- MgIn2Cl4 (C2/m, monoclinic): DFT-PBEsol calculated band gap 2.38 eV
- TeS2 (C2): HSE06+D3 calculated band gap 2.16 eV
- NaAgF6 (R-3, rhombohedral), +2% [1-100] uniaxial strain, lateral dimensions fixed: DFT-PBEsol energy relative to the unstrained cell 0.302 meV/atom, uniaxial stress, positive in tension 0.323 GPa
- Ir2ZnAl (Fm-3m, cubic): DFT-r2SCAN volume 13.4 Å³/atom
- Fe2Co3Mn (P4mm, tetragonal): SevenNet-0 (machine-learned potential) volume 10.7 Å³/atom
- PbHfO3 (lead hafnate) (R3c, rhombohedral): DFT-PBEsol volume 14.0 Å³/atom; vs lab value: PbHfO3 (Pbam): volume 14.10 Å³/atom (100 K, diffraction)
- BaSiTe3 (P-1, triclinic): r2SCAN+D4 (remark: doubtful) hole mass (harmonic mean over directions) 0.471 m_e
- RuRh2Pd (P4/mmm, tetragonal): MACE-MPA-0 (machine-learned potential) lowest optical phonon at the zone centre (negative if imaginary) 107.9 cm⁻¹
- Fe3CoNi2Zn2N2 (Fmmm, orthorhombic): DFT-r2SCAN mean distance from Co to its 2 nearest neighbours 1.869 Å
- Rb2NaScCl6 (Fm-3m, cubic): TASK onset of strong absorption (10 per μm) 5.418 eV, reflectance at 589 nm 5.423 %, refractive index at 589 nm 1.607, extinction coefficient at 589 nm 0.000, refractive index at 193 nm 1.501, extinction coefficient at 193 nm 0.027
- Ag3As11 (Cm, monoclinic): DFT-HSE06 lattice constant a 14.20 Å, lattice constant b 8.165 Å, lattice constant c 7.057 Å, density 5.391 g/cm³, mean distance to the nearest neighbour 2.469 Å, β of the conventional cell 120.2 °
- Ba3P2O2Se6 (P-3m1, trigonal), biaxial ε∥ = -0.75%, (0001) plane: DFT-r2SCAN strain normal to the (0001) plane 0.366 %